PET-OMat-S (machine-learned potential) predicts that InGaAl2N4 in P-42m has a mean atomic volume of 12 Å^3/atom. PBEsol predicts that NiCo3GeSi3 in R3, #146 ((0001) in-plane biaxial strain of +2%, no out-of-plane cell relaxation) has a nearest-neighbor distance averaged over all atoms of 2.339 Å, a shortest Co–neighbor distance in the first coordination shell of 2.324 Å and a longest center-to-vertex distance in the Co coordination polyhedron of 2.821 Å. PBE+D3(BJ) predicts that InB3N4 in Pmm2, #25 has a wavenumber of the lowest-lying optical phonon at the Brillouin zone centre (negative if imaginary) of -245.9 1/cm. PBE predicts that Sb2GaP3 in P3m1, #156 has an E_f of 0.1 eV/atom. r2SCAN gives SnSe2O6 in Pa-3 (+0.75% uniaxial strain along [001]) a total energy per atom referenced to zero strain of 0.056 meV atom⁻¹ and an applied uniaxial stress (σ > 0 for tension) of 0.235 GPa. PBE+D3(BJ) predicts that Bi2SeTe2 in R3m, #160 (remark: without LO-TO splitting) has a highest-frequency Γ mode without LO–TO splitting of 152 1/cm. Experimentally, Bi2SeTe2 (R-3m) has a highest zone-centre phonon of 155 cm⁻¹ (at 10 K, by Raman scattering, on a single crystal). PBE gives GaCu2Sr in R-3m, #166 ([0001] axis strained uniaxially by -0.5%) an average DOS within approximately ±0.2 eV of the Fermi level of 0.483 states/eV per atom and an avg. Fermi velocity vF of 6.246 10⁵ m/s. PBEsol predicts that MoVO5 in Amm2, #38 has an average DOS within approximately ±0.2 eV of the Fermi level of 0.402 states/eV per atom, a spin polarization P close to the Fermi level of 58.54 % and a max. atomic spin moment ms of 0.417 μB. In the lab, MoVO5 (P4/n) shows an ordered moment of 0.41 μB (for V, 2 K, neutron powder diffraction).